- Li2Ba2ZrSe5 [C2/m]: DFT-r2SCAN volume 27 Å³ per atom
- Pd3PtIn4 [Pm]: HSE12s+SOC volume 18 Å³ per atom
- CsNaLiTaS4 [I-4], under an applied pressure of 4 GPa: vdW-DF3-opt2 volume 24 Å³ per atom
- MgBe3Te4 [P-43m]: DFT-PBEsol volume 25 Å³ per atom
- TiTaGaC [P-3m1]: MACE-MPA-0 (machine-learned potential) volume 14 Å³ per atom
- ordered Hf0.25Zr0.75S2 [Pm]: r2SCAN+D3(BJ) volume 23 Å³ per atom
- PbCdSn2Se4 [P2/m]: DFT-HSE06 volume 27 Å³ per atom
- LiCu2Si [Fm-3m], under an applied pressure of 20 GPa: PET-OMAD-S (machine-learned potential) volume 10 Å³ per atom; vs experiment: LiCu2Si (Fm-3m) at ambient pressure: volume = 12.04 Å³/atom (diffraction)
- CrRu3 [Pm-3m]: DFT-PBEsol volume 13 Å³ per atom
- Cs3RbS2 [P-4m2]: DFT-PBEsol volume 42 Å³ per atom
- Cd5SSe3Te [R3m], under uniaxial strain of +1.2% in the [11-20] direction: DFT (LDA) volume 27 Å³ per atom
- InAl2As2Sb [Pm]: DFT (LDA) volume 26 Å³ per atom